Computed values

We ran PET-OMat-S (machine-learned potential) on CaAuAg3 (space group I4mm) (remark: without LO-TO splitting) and found that its highest zone-center phonon is 161 cm-1.
We ran DFT-PBEsol on Zn<sub>6</sub>S<sub>2</sub>TeSe<sub>3</sub> (space group P1) and found that its lowest optical phonon at the zone centre (negative if imaginary) is 54.25 cm⁻¹, its mean electronic relative permittivity is 7.330 and its long-wavelength refractive index (mean over directions) is 2.707.
When ScCu<sub>2</sub>NiB (space group P4/mmm) is calculated with HSEsol, the volume is 12 Å³/atom.
We ran DFT-r2SCAN on CdZn4S4Te (space group R3m) (remark: without LO-TO splitting) and found that its highest zone-center phonon is 336 cm-1.
We ran DFT-r2SCAN on Mg<sub>5</sub>SSe<sub>4</sub> (space group I4/mmm) (+0.75% equibiaxial strain in (001)) and found that its volume is 20 Å³/atom.
When In2BiSbS2 (space group Cm) (-2% uniaxial strain along [010]) is calculated with HSE06+D3(BJ), the volume is 27 Å³/atom.
We ran HISS on yttrium sesquiselenide (Y<sub>2</sub>Se<sub>3</sub>) (space group P2<sub>1</sub>/m) (keeping the Bi<sub>2</sub>Se<sub>3</sub> lattice) and found that its computed smallest direct gap is 2.615 eV.
We ran N12 on TiAu<sub>4</sub>Al<sub>3</sub> (space group P4/mmm) and found that its density of states within about 0.2 eV of the Fermi level is 0.341 states/eV per atom.
When Sc<sub>2</sub>SnSb (space group R-3m) (keeping the Sc<sub>2</sub>SnAs lattice) is calculated with HISS, the computed band gap is 0.0 eV.
When Cu2ZnGeTe4 (space group I-42m) is calculated with DFT-r2SCAN, the volume is 27 Å³/atom.
We ran DFT-HSE06 on LiMgInO<sub>3</sub> (space group Imm2) and found that its computed smallest direct gap is 4.506 eV.
When HfTiRu<sub>2</sub> (space group Fm-3m) (+2.4% biaxial (001) strain at constant perpendicular cell length) is calculated with DFT-PBEsol (remark: doubtful), the mean Fermi velocity is 4.407 10⁵ m/s.
We ran DFT-PBEsol on scandium monotelluride (ScTe) (space group P6<sub>3</sub>/mmc) (external pressure of 4.5 GPa) and found that its lowest optical phonon at the zone centre (negative if imaginary) is 84.54 cm⁻¹.
We ran DFT-PBEsol on RuB2-type osmium diboride (+2% equibiaxial strain in (001)) and found that its density of states within about 0.2 eV of the Fermi level is 0.216 states/eV per atom, its Drude plasma energy (mean over directions) is 4.393 eV, its resistivity times mean free path, ρλ (mean over directions) is 15.91 10⁻¹⁶ Ω m², its energy relative to the unstrained cell is 14.83 meV/atom and its mean in-plane stress, positive in tension is 12.53 GPa.
Experimentally, unstrained Fe3Ga (Fm-3m) has an ordered moment of 1.5 μB (for Fe, 298 K, site A). When L12 Fe<sub>3</sub>Ga ([001]–[110] shear strain: +4.5%) is calculated with vdW-DF-cx, the density of states within about 0.2 eV of the Fermi level is 0.571 states/eV per atom, the mean Fermi velocity is 2.650 10⁵ m/s, the spin polarisation near the Fermi level is -5.94 %, the largest spin moment on one atom is 2.303 μB, the energy relative to the unstrained cell is 9.731 meV/atom and the shear stress is 5.926 GPa.
When IrPt<sub>4</sub> (space group I4/m) (+2% [110] uniaxial strain) is calculated with DFT-r2SCAN, the volume is 15 Å³/atom.
We ran DFT-r2SCAN on SiCO<sub>2</sub>Cl (space group C2/m) (remark: doubtful) and found that its hole mass (harmonic mean over directions) is 2.057 m_e.
Experimentally, HfGa2 (I41/amd) has a volume of 17.36 Å³/atom (diffraction). When HfGa<sub>2</sub> (space group P6/mmm) is calculated with DFT (LDA), the volume is 17 Å³/atom.
We ran DFT-PBEsol on HfTaPt<sub>4</sub> (space group Pmmm) and found that its lowest optical phonon at the zone centre (negative if imaginary) is 75.23 cm⁻¹.
We ran DFT-PBEsol on Pb<sub>4</sub>CdSe<sub>5</sub> (space group R-3m) and found that its volume is 27 Å³/atom.
When 1T-silicon ditelluride is calculated with DFT-r2SCAN (remark: doubtful: two programs disagree under PBEsol), the resistivity times mean free path, ρλ (along c) is 217.1 10⁻¹⁶ Ω m².
We ran DFT-HSE06 on Mg<sub>4</sub>LaAg (space group P4/mmm) and found that its computed band gap is 0.0 eV.
When Zr<sub>2</sub>PtNiGe<sub>2</sub> (space group R3m) is calculated with DFT-PBEsol, the volume is 18 Å³/atom.
When Ag<sub>3</sub>NbS<sub>2</sub>TeSe (space group Cm) is calculated with DFT-r2SCAN, the hole mass (harmonic mean over directions) is 0.636 m_e, the highest zone-centre vibration of the computed cell is 392.2 cm⁻¹ and the energy of mixing from Ag3NbS2Se2 and Ag3NbS2Te2 in the Cmm2 structure is -3.349 meV/atom.
We ran DFT (LDA) on Ta<sub>2</sub>V<sub>4</sub>N<sub>3</sub> (space group C2/m) and found that its formation energy is -1.2 eV/atom.
In the lab, SnSe2 (trigonal, P-3m1) shows a density of 6.01 g/cm³. We ran DFT-r2SCAN on tin(IV) selenide (SnSe<sub>2</sub>) (space group Fdd2) and found that its density is 4.262 g/cm³, its mean distance to the nearest neighbour is 2.544 Å, its lattice constant a is 13.33 Å, its lattice constant b is 25.31 Å, its lattice constant c is 7.666 Å and its mean distance from the Sn site to its 4 nearest neighbours is 2.547 Å.
Experiment gives GaAs0.4P0.6 (alloy, F-43m) at ambient pressure a band gap of 2.1 eV (300 K). When Ga<sub>5</sub>P<sub>3</sub>As<sub>2</sub> (space group Cm) (external pressure of 2 GPa) is calculated with DFT (LDA), the computed band gap is 1.2 eV.
We ran r2SCAN+SOC on MgAu<sub>3</sub>In<sub>2</sub> (space group P-3m1) and found that its density of states within about 0.2 eV of the Fermi level is 0.294 states/eV per atom.
We ran DFT (LDA) on solid hydrogen peroxide (HO) (+0.8% equibiaxial strain in (110)) (remark: doubtful: the cell may not be fully relaxed; without LO-TO splitting) and found that its highest zone-center phonon is 2530 cm-1.
When TaPt<sub>2</sub>S<sub>2</sub>Se<sub>4</sub> (space group P3m1) is calculated with rVV10, the volume is 22 Å³/atom.
When LiNbO3-type MgTiO3 (space group R3c) (+2% biaxial strain in the (10-10) plane) is calculated with DFT-r2SCAN, the energy relative to the unstrained cell is 7.724 meV/atom and the mean in-plane stress, positive in tension is 5.876 GPa.
When MgCdSe2 (space group R3m) is calculated with MACE-MPA-0 (machine-learned potential), the formation energy is -0.9 eV/atom.